Computed values

With r2SCAN+U, we obtain for orthorhombic CrLiGeO4 (Pmc2_1, orthorhombic) a lead of parallel spins over the best other order of -34 meV per magnetic atom.
With r2SCAN+rVV10, we obtain for tetragonal InPS4 (I-4, tetragonal) a net moment of 0.00 μB/atom.
With r2SCAN, we obtain for hexagonal BaLiSb (P-62m, hexagonal) an energy of formation of -1.08 eV/atom.
With HSE06 with PBE spin-orbit shift and PBE potential alignment, we obtain for cation-initiated GaAs on Ga3InAs4 under +0% strain (remark: positive if it keeps its carrier in the second material) a conduction band offset of 0.189 eV.
With r2SCAN, we obtain for tetragonal CuAcSi (I4_1md, tetragonal) an energy of formation of -0.57 eV/atom.
Calculations on orthorhombic BiCaO2Br (Cmcm, orthorhombic) with r2SCAN yield a volume of 19.9 Å³/atom.
With r2SCAN, we obtain for monoclinic HfSi2PoO8 (C2/m, monoclinic) a net moment of 0.00 μB/atom.
Calculations on cubic Pd4SrCs (F-43m, cubic) with r2SCAN yield a density of 8.46 g/cm³, a cohesive energy of 3.42 eV/atom and a states at Fermi level of 0.513 per eV per atom.
Calculations on LaBS3 (Pna21) with r2SCAN yield a density of 3.84 g/cm³, an energy above competing phases of -52 meV/atom and a cohesive energy of 5.35 eV/atom.
With rev-vdW-DF2, we obtain for tetragonal HgCs2F4 (I4/mmm, tetragonal) an energy of formation of -2.30 eV/atom.
With r2SCAN, we obtain for cubic Ni2Mg (Fd-3m, cubic) an energy of formation of -0.16 eV/atom. In experiments on Ni2Mg (P63/mmc), the formation enthalpy is -55.3 kJ/mol (by calorimetry).
With PBEsol, we obtain for Si: silicon with 1 C, 2 O and 2 H added, structure 74bbc9 an energy from the start of -7.05 eV.